Calculated properties

Y6FeSb2 in P-62m, No. 189 by r²SCAN -> volume 27.6 Å³/atom; vs experiment: volume = 26.85 Å³/atom (diffraction)